Calculated properties

ordered In2S0.5Se0.5Te2 [No. 12] (at 4 GPa) was studied in PBE+D3(BJ), where its average volume per atom equals 25.7 Å³ per atom.
AlCuPt2 [No. 123] (-0.5% biaxial strain in the (100) plane) was studied in PET-MAD-S 1.6 (machine-learned potential), where its average volume per atom equals 13.8 Å³ per atom.
Within DFT (PBEsol), HfZrAl3C4 [P-6m2] is found to have an average volume per atom of 11.7 Å³ per atom.
ordered Hg0.4Zn0.6S0.4Se0.6 [No. 160] was studied in DFT (PBEsol), where its average volume per atom equals 23.6 Å³ per atom.
low quartz (O2Si) was studied in MACE-MPA-0 (machine-learned potential), where its average volume per atom equals 13.4 Å³ per atom. As measured, O2Si (P3221) has a volume of 12.58 Å³/atom (298 K, diffraction).
Within MACE-MPA-0 (machine-learned potential), B2MgO6Ti [No. 148] is found to have an average volume per atom of 9.4 Å³ per atom.
LaCo2B2 [I4/mmm] (-0.8% biaxial strain in the (001) plane) was studied in DFT (PBEsol), where its average volume per atom equals 12.7 Å³ per atom.
Within DFT (PBE), α-CsI3Pb [No. 221] is found to have an average volume per atom of 53.4 Å³ per atom. In the lab, CsI3Pb (Pnma) shows a volume of 47.46 Å³/atom (295 K, diffraction).
Nd2NiO4 [I4/mmm] (at 9 GPa) was studied in SevenNet-l3i5 (machine-learned potential) (remark: not the ground state), where its average volume per atom equals 12.5 Å³ per atom. When Nd2NiO4 (I4/mmm) at ambient pressure is measured, the volume is 12.96 Å³/atom (diffraction).
NiCu2Al [R-3m] was studied in MACE-MPA-0 (machine-learned potential), where its average volume per atom equals 12.5 Å³ per atom.
AlTi3 [No. 194] was studied in EAM (force field), where its average volume per atom equals 17.8 Å³ per atom. Experimentally, AlTi3 (P63/mmc) has a volume of 16.72 Å³/atom (300 K, diffraction).
MnSe2Te4Zn5 [No. 8] was studied in MACE-MPA-0 (machine-learned potential), where its average volume per atom equals 28.0 Å³ per atom.
TaSiGe2 [R3m] was studied in DFT (PBE), where its average volume per atom equals 23.4 Å³ per atom.
GeMoNb2Si5 [No. 8] was studied in DFT (PBEsol), where its average volume per atom equals 14.3 Å³ per atom.
Within PET-MAD-S 1.6 (machine-learned potential), FeB-type SiTi [No. 62] (+2.25% biaxial strain in the (001) plane) is found to have an average volume per atom of 15.3 Å³ per atom.
As2AuBaIn [No. 156] was studied in MACE-MPA-0 (machine-learned potential), where its average volume per atom equals 28.5 Å³ per atom.
GaIn3N6Sc2 [No. 8] (-3% biaxial strain in the (100) plane) was studied in DFT (PBEsol), where its average volume per atom equals 11.4 Å³ per atom.
Within PET-OMat-S (machine-learned potential), MnFe2 [Fmmm] is found to have an average volume per atom of 11.2 Å³ per atom.
Within DFT (PBE), Cd2In2O5 [No. 194] is found to have an average volume per atom of 15.2 Å³ per atom.
Within r2SCAN meta-GGA, C7NbTa6 [No. 166] (at 12 GPa) is found to have an average volume per atom of 10.8 Å³ per atom.
Ni (spins ferromagnetic) was studied in DFT-LDA, where its average volume per atom equals 10.0 Å³ per atom. In experiments on Ni (Fm-3m), the volume is 10.94 Å³/atom (293 K, diffraction).
Within PET-MAD-S 1.6+D3(BJ) (machine-learned potential), ordered RuGe0.75Si0.25 [No. 146] (-1.5% biaxial strain in the (0001) plane) is found to have an average volume per atom of 13.6 Å³ per atom.
Within PET-OMat-S (machine-learned potential), FePdB2 [Amm2] (+2.4% biaxial strain in the (001) plane) is found to have an average volume per atom of 9.4 Å³ per atom.
Within PET-OMat-S (machine-learned potential), ordered Ta0.5Nb0.5ZrSi2 [No. 47] (at 2.5 GPa) is found to have an average volume per atom of 16.7 Å³ per atom.
B2N3Sb [No. 187] was studied in PBE+D3(BJ), where its average volume per atom equals 12.0 Å³ per atom.
Within EAM (force field), L12 FeNi3 [Pm-3m] (+1% uniaxial strain along [001]) is found to have an average volume per atom of 10.4 Å³ per atom. Experiment gives unstrained FeNi3 (Pm-3m) a volume of 11.14 Å³/atom (diffraction).
ordered Zr0.25Ti0.75Si [No. 9] (+1.5% biaxial strain in the (001) plane) was studied in PET-MAD-S 1.6 (machine-learned potential), where its average volume per atom equals 15.9 Å³ per atom.
Al2CoTi [No. 123] was studied in DFT (PBE), where its average volume per atom equals 13.9 Å³ per atom.
CoHfNiSi2 [No. 119] (-0.5% uniaxial strain along [110]) was studied in DFT (PBEsol), where its average volume per atom equals 13.1 Å³ per atom.
Within DFT-LDA, rhombohedral Bi [R-3m] is found to have an average volume per atom of 33.9 Å³ per atom. Experiment gives Bi (R-3m) a volume of 35.38 Å³/atom (diffraction).
Co3NiSi8 [No. 65] (+0.5% biaxial strain in the (001) plane) was studied in DFT-LDA, where its average volume per atom equals 12.4 Å³ per atom.
Within DFT (PBEsol), ordered PtGe0.5Si0.5 [No. 31] (+1% biaxial strain in the (010) plane) is found to have an average volume per atom of 15.7 Å³ per atom.